Pb5STe4 (I4/mmm), +1% biaxial strain in the (001) plane by HSE06 hybrid DFT => calculated smallest direct gap 0.790 eV
SnGeC₁₄ (No. 115), under 8 GPa pressure by DFT (PBE) => volume 7.5 Å³/atom
SrSnHf2O6 (P4/mmm), at 4 GPa by DFT (PBEsol) => change in volume -2.130 %
MoTe2, sheet by r2SCAN meta-GGA => electron affinity 3.93 eV
epsilon-indium(II) selenide, (0001) biaxial strain, ε = -0.8% by PBE+D3(BJ) => lattice constant a 4.006 Å, lattice constant c 16.72 Å, density 5.541 g/cm³, mean distance to the nearest neighbour 2.655 Å, shortest distance from In to its first shell of neighbours 2.654 Å, longest distance from In to its first shell of neighbours 2.791 Å; vs measured: unstrained InSe (P-6m2): a = 4.005, c = 16.64 Å (X-ray diffraction); unstrained InSe (phase not stated): density 5.55 g/cm³
Sc₂Y₂Al₃N₇ (No. 8) by DFT (PBEsol) => density 4.647 g/cm³, mean distance to the nearest neighbour 2.032 Å, lattice constant a 9.901 Å, lattice constant b 4.548 Å, lattice constant c 7.283 Å, β of the conventional cell 103.2 °
SnBi₂Te₄, two-dimensional (2D) nanosheet by DFT-LDA (remark: without LO-TO splitting) => highest zone-center phonon frequency 148 cm-1
Fe₃GaN (No. 221) by PET-OMat-S (machine-learned potential) => volume 10.3 Å³/atom
Ga3Al2As5 (R3m) by DFT-LDA (remark: doubtful: it includes the strain energy of another functional's geometry) => formation energy -0.37 eV/atom
AgCuSn₂ (No. 164) by PET-OMat-S (machine-learned potential) => bulk modulus 59 GPa
bismuth antimonide (No. 216) by PET-MAD-S 1.6 (machine-learned potential) => volume 45.0 Å³/atom
In₃AlGa₂P₃As₃ (No. 157), under biaxial strain of +1% in the (0001) plane, other dimensions fixed by r2SCAN+D3(BJ) => calculated band gap 0.26 eV
LiLaVAs₂ (No. 47), ↑↓↑↓ spin stacking of (001) planes by WC (remark: doubtful: it includes the strain energy of another functional's geometry) => energy relative to the ferromagnetic start 27.26 meV per V atom
W₂PtNi (No. 47), (001) biaxial strain, ε = +1.5% by EAM (force field) => volume 15.4 Å³/atom
AlScInN3 (C2/c), C2 order with 71% unlike pairs by vdW-DF-C09 (remark: doubtful: it includes the strain energy of another functional's geometry) => formation energy -1.25 eV/atom
ZnSnBi₂ (No. 160) by PET-OMat-S (machine-learned potential) => formation energy 0.11 eV/atom
NbW2Al6 (C222) by MACE-MPA-0 (machine-learned potential) => volume 15.7 Å³/atom
zinc tin nitride (No. 31) by r2SCAN meta-GGA => volume 13.6 Å³/atom
HfCoSi (F-43m), at 16 GPa by DFT (PBE) => density of states within about 0.2 eV of the Fermi level 1.359 states/eV per atom, mean Fermi velocity 1.766 10⁵ m/s, spin polarisation near the Fermi level -27.35 %, largest spin moment on one atom 0.406 μB
Ge2SnSiO8 (Pm), +0.5% biaxial strain in the (001) plane by DFT (PBEsol) => volume 9.8 Å³/atom
HgPbS2 (P4/mmm) by DFT (PBEsol) (remark: without LO-TO splitting) => highest zone-center phonon frequency 195 cm-1
Al₅InGa₂Sb₂As₆ (No. 6) by HSEsol => calculated band gap 1.37 eV
SnGeSi₆ (No. 111) by DFT-LDA (remark: without LO-TO splitting) => highest zone-center phonon frequency 469 cm-1
CoCuNi (P3m1) by PW91 => density of states within about 0.2 eV of the Fermi level 1.043 states/eV per atom, mean Fermi velocity 3.075 10⁵ m/s, spin polarisation near the Fermi level -66.77 %, largest spin moment on one atom 1.625 μB
rock-salt TiC (Fm-3m), +3% biaxial strain in the (111) plane by r2SCAN meta-GGA => density of states at the Fermi level 0.141 states/eV per atom, energy relative to the unstrained cell 30.31 meV/atom, mean in-plane stress, positive in tension 15.45 GPa
Ga₂AlP₃ (No. 156), (0001) biaxial strain, ε = +2.4% by MACE-MPA-0+D3(BJ) (machine-learned potential) => volume 20.9 Å³/atom
MnZn3 (Pm-3m) by WC (remark: not the ground state) => density of states within about 0.2 eV of the Fermi level 0.556 states/eV per atom, mean Fermi velocity 4.627 10⁵ m/s, spin polarisation near the Fermi level -12.26 %, largest spin moment on one atom 2.558 μB; vs measured: MnZn3 (α): ordered moment 2.5 μB (for Mn, neutron diffraction)
PdFe₂ (No. 15) by DFT (PBEsol) => volume 12.7 Å³/atom
simple cubic elemental silicon by r2SCAN meta-GGA (remark: doubtful) => density of states within about 0.4 eV of the Fermi level 0.417 states/eV per atom
Rb₄GaVF₁₂ (No. 164), -1.5% uniaxial deformation along [0001] by DFT (PBEsol) => lowest optical phonon at the zone centre (negative if imaginary) 38.39 cm⁻¹
MgBi₂HfO₆ (No. 146) by MACE-MPA-0 (machine-learned potential) => volume 14.0 Å³/atom
Al2Cu (P-3m1), +2% biaxial strain in the (0001) plane by PET-OMat-S (machine-learned potential) => lowest optical phonon at the zone centre (negative if imaginary) 153.2 cm⁻¹